According to HSE06 hybrid DFT, Sr2Rh in Fm-3m, #225 has an average DOS within approximately ±0.2 eV of the Fermi level of 0.819 states/eV per atom and an average Fermi velocity of 4.016 10⁵ m/s. At the r2SCAN meta-GGA level, 3R-copper gallium oxide shows an a-axis length of 2.974 Å, a lattice parameter c of 17.19 Å, a density ρ of 6.251 g/cm3, a nearest-neighbor distance averaged over all atoms of 1.890 Å and a shortest interatomic distance involving Cu of 1.856 Å. As measured, it has a = 2.977, c = 17.171 Å (delafossite) and a density of 6.034 g/cm³ (X-ray). At the DFT (PBEsol) level, CoAs2 (cobalt diarsenide) in P21/c, #14 (+0.5% uniaxial strain along [010]) (remark: without LO-TO splitting) shows a highest-frequency Γ mode without LO–TO splitting of 329 cm-1. At the HSE06 hybrid DFT level, Sc4PSe3 in Pm-3m, #221 (remark: without LO-TO splitting) shows a highest-frequency Γ mode without LO–TO splitting of 295 cm-1. According to r²SCAN+SOC, Zr2CN in Pmmn, #59 (on the lattice of Nb2CN) has an average DOS within approximately ±0.2 eV of the Fermi level of 0.180 states/eV per atom. At the r2SCAN meta-GGA level, AgAlO2 (silver aluminate) in P63/mmc, #194 shows a shear modulus (VRH average) of 64.83 GPa, a Young's modulus E in the Hill approximation of 173.2 GPa, an energy difference ΔE with respect to the R-3m phase of -0.05 meV per atom and a Voigt-Reuss-Hill Poisson ratio ν_VRH of 0.336. At the DFT (PBEsol) level, MoSi2-type Au2Al in I4/mmm, #139 (+2% biaxial strain in the (110) plane) shows an average DOS within approximately ±0.2 eV of the Fermi level of 0.229 states/eV per atom, an average Fermi velocity of 11.73 10⁵ m/s and a mean in-plane stress σ∥ (positive = tensile) of 2.961 GPa. According to PBE0, FeSi-type ruthenium monosilicide (-3% biaxial strain in the (111) plane, other dimensions held) (remark: doubtful) has a theoretical E_gap of 1.26 eV. Measurements on unstrained RuSi (P213) find a band gap of 0.31 eV (activated resistivity). According to HSE06 hybrid DFT, W3Rh5 in Amm2 has a ΔEf of -0.25 eV/atom. At the HSE06+D3(BJ) level, KSnFI2 in P21/m (-1.5% biaxial strain in the (001) plane) shows a volume per atom of 29.6 Å³/atom. At the DFT (PBEsol) level, Mg4NbPN6 in Cm (on the lattice of Mg4AsPN6) shows a static dielectric constant ε0 of 10.0. According to r2SCAN meta-GGA, CaMg3As2N6 in P1, #1 has a ΔEf of -0.67 eV/atom. At the OFR2 level, MgLaAgSi2 in F222 shows a volume per atom of 20.0 Å³/atom. At the DFT (PBEsol) level, Ag2LaPtGa in I4mm, #107 shows an elastic tensor component C33 of 154.8 GPa, an elastic tensor component C44 of 42.39 GPa, a Drude ħω_p (rms average over x, y and z) of 3.991 eV, an unscreened plasma energy in the basal plane of 4.028 eV, a ħω_p,c of 3.916 eV and an orientationally averaged ρλ figure of merit of 18.73 10⁻¹⁶ Ω m². According to PET-OMAD-S (machine-learned potential), MgTi5 in P-6m2, #187 has a lowest ω_opt(Γ) (< 0 if imaginary) of 59.33 cm-1. At the OFR2 level, LaRu in Pm-3m, #221 shows a volume per atom of 21.7 Å³/atom. At the DFT (PBEsol) level, Zn4Al in C2/m, #12 (remark: without LO-TO splitting) shows a highest-frequency Γ mode without LO–TO splitting of 282 cm-1. According to r²SCAN+rVV10, B2 NiMn in Pm-3m, #221 (+1.5% uniaxial strain along [111]) has a volume per atom of 12.5 Å³/atom. Experimentally, unstrained NiMn (Pm-3m) has a volume of 13.23 Å³/atom (diffraction). At the r2SCAN meta-GGA level, SrMgS2O8 in P-3m1, #164 shows a lowest ω_opt(Γ) (< 0 if imaginary) of -69.26 cm-1. According to r2SCAN meta-GGA, SC16 GaAs in Pa-3 (+2.25% biaxial strain in the (111) plane, other dimensions held) has a nearest-neighbor distance averaged over all atoms of 2.428 Å, a shortest Ga–neighbor distance in the first coordination shell of 2.420 Å and a longest center-to-vertex distance in the Ga coordination polyhedron of 2.564 Å. At the PET-OMat-S (machine-learned potential) level, Ru5Si in Cmmm, #65 shows a ΔEf of -0.01 eV/atom. According to HSE06 hybrid DFT, In4GaAsSb4 in Imm2, #44 has a theoretical minimum vertical band gap of 0.183 eV. According to DFT (PBEsol), ScTe (scandium monotelluride) in P63/mmc, #194 (+1.6% biaxial strain in the (0001) plane) has an average DOS within approximately ±0.2 eV of the Fermi level of 0.552 states/eV per atom, an elastic strain energy of 3.073 meV per atom and a mean in-plane stress σ∥ (positive = tensile) of 1.271 GPa. According to r2SCAN meta-GGA, Y4Te3S4 in C2/m, #12 has an a-axis length of 6.746 Å, a unit-cell edge length b of 13.88 Å, a lattice parameter c of 6.736 Å, a density ρ of 4.685 g/cm3, a nearest-neighbor distance averaged over all atoms of 2.752 Å and a conventional-cell β of 103.1 deg.